1. Mg2Zn3S2Te3 (space group R3m): PBEsol (remark: doubtful) average high-frequency dielectric constant 6.862, directionally averaged long-wavelength refractive index 2.619
2. MgIn2SnN4 (space group I-42m): r2SCAN volume per atom 15 A^3/atom
3. MgCa$_2$Se$_3$ (space group Immm): r2SCAN (remark: doubtful) electron band mass 0.42 m0
4. SnC$_2$N$_2$S$_2$ (space group P$\bar{1}$): rVV10 (remark: without LO-TO splitting) maximum zone-center phonon frequency (no LO-TO splitting) 2072 cm^-1
5. Sc$_2$Si (space group P$\bar{6}$2m): r2SCAN average DOS within approximately ±0.2 eV of the Fermi level 1.121 states/eV per atom
6. B$_4$PAsSb$_2$ (space group I$\bar{4}$2m): TM E$_{form}$ 0.2 eV atom⁻¹
7. Tl$_2$TeS$_4$ (space group I4/m): r2SCAN E$_{form}$ -0.1 eV atom⁻¹
8. α-titanium (space group P6$_3$/mmc), -1.6% uniaxial strain along [1-100]: MACE-MPA-0 (machine-learned potential) volume per atom 17 A^3/atom; vs lab value: unstrained Ti (P63/mmc): volume = 17.64 Å³/atom (diffraction)